Cu2Ti4N (space group Fd-3m) by DFT-r2SCAN -> site-projected magnetic moment of Cu 0.07 μB, site-projected magnetic moment of N -0.05 μB
SnAg3 (space group Imm2) by DFT-r2SCAN -> average volume per atom 19 Å³ per atom; vs experimental value: SnAg3 (Pmmn): volume = 18.49 Å³/atom (diffraction)